Within GFN1-xTB (tight binding), In incorporated on the Si sublattice (site 2 of 2) in 4H-carborundum (1 in 16) is found to have a calculated largest eigenvalue gap in the neighborhood of the Fermi level of 2.041 eV and a calculated HOMO-LUMO gap of 0.000 eV. Experimentally, undoped SiC (4H polytype, P63mc) has a band gap of 3.26 eV.
A neutral O vacancy in cuprite (dicopper oxide) (24-atom cell) was studied in DFT-PBEsol, where its calculated largest eigenvalue gap in the neighborhood of the Fermi level equals 0.932 eV and its calculated HOMO-LUMO gap equals 0.932 eV. As measured, undoped Cu2O (Pn-3m) has a band gap of 2.0 eV (bulk).
Within HSE06@PBE, C5Si [P3m1] (under +0.75% of biaxial strain in the (0001) plane ({111} on the underlying cubic axes)) is found to have a calculated largest eigenvalue gap in the neighborhood of the Fermi level of 2.260 eV and a calculated HOMO-LUMO gap of 2.260 eV.
Cl incorporated on the O sublattice (4-fold site) in SrPbTi2O6 [P4mm] (16.7% Cl) was studied in DFT-HSE06 (remark: doubtful), where its calculated largest eigenvalue gap in the neighborhood of the Fermi level equals 1.573 eV. In the lab, Pb0.5Sr0.5TiO3 (alloy) shows an optical gap of 3.55 eV (film).